Experimentally, Li2Mo4O13 (P21) has a volume of 13.11 Å³/atom (153 K, diffraction). At the PBE level, Li<sub>2</sub>Mo<sub>4</sub>O<sub>13</sub> [C2] shows a volume of 32.9 Å³/atom.

Experiment gives Ta2B (I4/mcm) a volume of 13.56 Å³/atom (diffraction). At the PBE level, Ta2B [I4/m] (no spin) shows a volume of 13.7 Å³/atom.

At the r2SCAN level, Co<sub>7</sub>PdN<sub>2</sub> [P4/mmm] shows a largest atomic moment of 2.09 μB, a magnetisation of 1.37 T, a size of the spin polarisation at Fermi level of 69 % and a lead of parallel spins over the best other order of 90 meV per magnetic atom.

Measurements on NbN (Fm-3m) find a cohesive energy of 7.49 eV per atom (NaCl type). Measurements on NbN (phase not stated) find a formation enthalpy of -236.4 kJ/mol, or -1.225 eV/atom (298.15 K). At the the RPA on formation and cohesion (on r²SCAN's orbitals) level, NbN [Fm-3m] shows a cohesive energy by the RPA of 6.92 eV per atom and a formation energy by the RPA of -1.05 eV per atom.